Simulation summary

ordered Sr$_{0.25}$Ca$_{0.75}$O (Pm$\bar{3}$m, cubic), (001)-plane biaxial strain: +2%
functional: PBEsol+D3(BJ)
volume: 14.5 Å³/atom

Ag$_2$ScSi$_2$ (I4/mmm, tetragonal), fixed EuAg$_2$Si$_2$ cell
functional: r2SCAN
remark: without LO-TO splitting
ω$_{max}$(Γ): 479 1/cm

Li2HfCl6 (R-3)
functional: LDA
low-frequency dielectric constant: 7.5

ordered Mg$_{0.6}$Zn$_{0.4}$O (R$\bar{3}$m, rhombohedral), (0001)-plane biaxial strain: -1.6%
functional: PBEsol
volume: 9.3 Å³/atom

BCaO$_3$ (P1, triclinic)
functional: r2SCAN
lowest zone-center optical phonon frequency (negative if imaginary): 99.26 1/cm
relative permittivity ε$_r$ (electronic contribution, averaged over directions): 2.777
mean long-wavelength refractive index: 1.666

inverse perovskite OSnSr$_3$, uniaxial [001] strain of -1.6%
functional: PBEsol
strain energy E$_s$: 1.907 meV per atom
uniaxial normal stress (compression negative): -1.486 GPa

GeP$_4$RuSn$_3$ (P1, triclinic)
functional: PBEsol
remark: doubtful
low-frequency dielectric constant: 26.1

MnSi2 (P4/mmm)
functional: SevenNet-l3i5 (machine-learned potential)
remark: without LO-TO splitting
ω$_{max}$(Γ): 501 1/cm

Al$_2$BaBi$_2$O$_7$ (R32, rhombohedral), (0001)-plane biaxial strain: +1.5%
functional: r2SCAN
strain energy E$_s$: 3.528 meV per atom
average in-plane stress (σ$_{xx}$ + σ$_{yy}$)/2 (tensile > 0): 2.108 GPa

Cd$_3$S$_2$Sb$_3$Sc$_3$Se (Cm, monoclinic)
functional: PBE0
volume: 31.0 Å³/atom

PbSiSn$_2$ (I$\bar{4}$2d, tetragonal), uniaxial [110] strain of -2%
functional: r2SCAN
volume: 31.9 Å³/atom

Ag$_5$F$_8$In (I$\bar{4}$, tetragonal)
functional: r2SCAN
elastic stiffness constant C$_{33}$: 115.8 GPa
elastic stiffness constant C$_{44}$: 2.39 GPa
Poisson's ratio ν$_H$ in the Hill approximation: 0.463

AgSiSr$_2$ (Amm2, orthorhombic)
functional: PBEsol
bulk modulus B: 37 GPa

spinel cadmium indate (Fd$\bar{3}$m, cubic), uniaxial [001] strain of +0.5%
functional: PBE0
volume: 13.9 Å³/atom
lab value: unstrained CdIn2O4 (Fd-3m): volume 13.75 Å³/atom (diffraction)

BeAg2TiSe4 (I-42m), on the lattice of BeAg2TiS4
functional: PBEsol
remark: without LO-TO splitting
ω$_{max}$(Γ): 564 1/cm

MgGa2GeN4 (Pmm2)
functional: PET-MAD-S 1.6 (machine-learned potential)
Hill shear modulus: 98.19 GPa
Young's modulus (Voigt–Reuss–Hill average): 245.2 GPa
Poisson's ratio ν$_H$ in the Hill approximation: 0.249
longitudinal sound velocity v$_l$ (polycrystalline): 7.504 km/s
isotropic aggregate V$_S$: 4.340 km/s
θ$_D$ from elastic constants: 632.8 K

Cs3KRb2Au3Cl3 (#8)
functional: r2SCAN
volume: 41.2 Å³/atom

Ba$_2$CuZn (R3m, rhombohedral)
functional: LDA
electronic DOS in a window of about ±0.2 eV centered on the Fermi energy: 0.769 states/eV per atom
mean carrier speed at the Fermi energy: 4.253 10⁵ m/s

AlMo$_3$W$_2$ (P4/mmm, tetragonal)
functional: HISS
electronic DOS in a window of about ±0.2 eV centered on the Fermi energy: 0.632 states/eV per atom

Zr3Ag2PdAl3 (P-62m)
functional: r2SCAN
intrinsic resistivity at 300 K: 51.5 μΩ·cm

Hf$_2$RhRu (Fm$\bar{3}$m, cubic)
functional: PBEsol
remark: without LO-TO splitting
ω$_{max}$(Γ): 170 1/cm

Heusler Co$_2$GaMn, uniaxial [111] strain of +1.5%
functional: LDA
volume: 10.9 Å³/atom

HfSe (P6$_3$/mmc, hexagonal)
functional: r2SCAN
volume: 19.2 Å³/atom

ordered GaSe$_{0.25}$S$_{0.75}$ (Cm, monoclinic)
functional: r2SCAN+D3(BJ)
lowest zone-center optical phonon frequency (negative if imaginary): 70.44 1/cm

CoGeTi (P$\bar{6}$2m, hexagonal), (0001)-plane biaxial strain: +1.2%
functional: PBEsol+DMFT
highest long-lived on-site d-electron moment in the paramagnetic (PM) phase: 0.274 μB
maximum short-time (τ = 0) d-shell moment: 1.615 μB
mass enhancement m*/m: 1.412

Cr2MoFe (R-3m)
functional: PBEsol+DMFT
calculated bandgap: 0.00 eV

Cr$_2$Ti (Fd$\bar{3}$m, cubic), uniaxial [111] strain of +0.5%
functional: PET-OMat-S (machine-learned potential)
lowest zone-center optical phonon frequency (negative if imaginary): 229.8 1/cm

CaMnRhP2 (I-4m2), +0.5% [100] uniaxial strain
functional: HSE06
lowest zone-center optical phonon frequency (negative if imaginary): 180.3 1/cm

AlO$_7$ScSi$_2$ (C2, monoclinic), fixed LuAlSi$_2$O$_7$ cell
functional: PBEsol
remark: without LO-TO splitting
ω$_{max}$(Γ): 1047 1/cm

ZrSe2 (P21/m)
functional: PBEsol
bulk modulus B: 69 GPa

AlCo$_3$Mn$_2$ (Cmmm, orthorhombic)
functional: r2SCAN
volume: 11.4 Å³/atom

CsNbRb$_2$Se$_3$Te (Cm, monoclinic)
functional: HISS
remark: without LO-TO splitting
ω$_{max}$(Γ): 330 1/cm